Computed values

CsCoO₂ (space group I-42d), transition: Néel by r²SCAN linear response → Curie-Weiss temperature by linear response -694 K, magnon bandwidth by linear response 131 meV, magnon speed by linear response 46.0 km/s
VBr₃ (vanadium(III) bromide) (space group P6₃/mcm) by r²SCAN+U+rVV10 → calculated band gap 1.26 eV
Cs₂MnCl₅ (space group P4/mmm), transition: Néel by r²SCAN+U+rVV10 fit to orders → Curie-Weiss temperature by the fit to orders -182 K, magnon bandwidth by the fit to orders 23 meV, magnon speed by the fit to orders 17.9 km/s
Li₅InO₄ (space group C2) by DFT-r2SCAN → volume 9.8 Å³ per atom
Tl₂Hg₃Se₄ (space group Pnma) by r²SCAN+rVV10 → density 8.72 g/cm³, energy above competing phases 18 meV/atom, cohesive energy 2.29 eV/atom
AgHg2GaTe4 (space group P-4m2) by DFT-r2SCAN → energy of formation -0.19 eV per atom
HfZrGe₄ (space group Amm2) by DFT-r2SCAN → calculated band gap 0.00 eV
YCl₃ (yttrium chloride) (space group P6₃/m) by vdW-DF-cx → net moment 0.00 μB per atom
Lu₂TeO₆ (lutetium tellurate) (space group P2₁2₁2) by r²SCAN+rVV10, harmonic → lowest optical phonon at Γ (negative if imaginary) by r2SCAN 54 cm⁻¹, highest phonon at Γ without the LO shift by r2SCAN 744 cm⁻¹, lowest phonon among the waves that double the cell (negative if imaginary) by r2SCAN 27 cm⁻¹, most imaginary phonon (negative, or 0 if there is none) by r2SCAN 0 cm⁻¹, top of the phonon spectrum by r2SCAN 757 cm⁻¹, mean phonon frequency by r2SCAN 364 cm⁻¹
KPdAlBr₆ (space group P2₁/m) by r²SCAN+rVV10 → volume 34.0 Å³ per atom
α-quartz germanium dioxide (space group P3₂21) by DFT-PBE → density 4.02 g/cm³, energy above competing phases 6 meV/atom, cohesive energy 4.91 eV/atom [measured: density = 4.23 g/cm³ (hexagonal, 298 K), cohesive energy = 4.9094 eV per atom (hexagonal, 0 K)]
TlYI4 (space group Pbcn) by DFT-r2SCAN → net moment 0.00 μB per atom
BaCaFe4O8 (space group P-31m) by r²SCAN+U → density 4.48 g/cm³, energy above competing phases -23 meV/atom
Tl2PbSnS4 (space group I-42m) by r²SCAN+rVV10 → energy of formation -0.51 eV per atom
Pb2NiPoO6 (space group C2/m) by r²SCAN+U → energy of formation -1.08 eV per atom
K8Cu3O8 (space group P-1) by DFT-r2SCAN → largest atomic moment 0.55 μB, magnetisation 0.00 T, lead of parallel spins over the best other order 0.0 meV per magnetic atom
Zr4NiCu (space group I422) by DFT-r2SCAN → shear modulus 16 GPa, Young's modulus 45 GPa
K₃Mn₂F₇ (space group I4/mmm), transition: Néel by r²SCAN+U fit to orders, Monte Carlo → Néel temperature by the fit to orders 56 K [measured: Néel temperature = 58.3 K]
Cs₂NaOsO₆ (space group Fmm2) by DFT-r2SCAN → density 5.62 g/cm³, cohesive energy 4.17 eV/atom
zinc-blende cadmium telluride by PBEsol's bands and phonons, by Fröhlich's formula → Fröhlich coupling α of the more strongly coupled carrier 0.5
LiDyO₂ (space group Pnma) by DFT-r2SCAN → volume 12.4 Å³ per atom [measured: LiDyO2 (P21/c): volume = 13.18 Å³/atom (diffraction)]
Li₂VO₃ (space group C2/m) by r²SCAN+U → density 3.66 g/cm³
BaMg4Si3 (space group P4/mmm) by DFT-r2SCAN → density 2.90 g/cm³, energy above competing phases -11 meV/atom, cohesive energy 3.20 eV/atom, states at Fermi level 0.11 per eV per atom
LiPt₂Si (space group I4/mmm), spin polarisation off by DFT-r2SCAN → density 13.61 g/cm³, cohesive energy 5.17 eV/atom, states at Fermi level 0.22 per eV per atom
Th₂UO₆ (space group P-3m1) by r²SCAN+U → energy of formation -4.08 eV per atom
rhombohedral sodium hexafluoroarsenate by DFT-r2SCAN → net moment 0.00 μB per atom
TaNi₆Al (space group P-6m2) by DFT-r2SCAN → energy of formation -0.36 eV per atom
Cu₂O(PO₄) (space group C2/c) by DFT-r2SCAN → energy of formation -1.39 eV per atom
Mn₂NiPd (space group P4/mmm) by DFT-PBE → calculated band gap 0.00 eV
filled beta-cristobalite-type CsTaN2 (space group Fd-3m) by r²SCAN+rVV10 → density 6.53 g/cm³, cohesive energy 5.84 eV/atom
Ag₃Bi₂Te₃I₃ (space group P31m) by r²SCAN+D4 → volume 35.3 Å³ per atom
Ba₂AlSi₃ (space group P6/mmm) by DFT-r2SCAN → density 4.07 g/cm³, energy above competing phases 14 meV/atom, cohesive energy 4.06 eV/atom, states at Fermi level 0.44 per eV per atom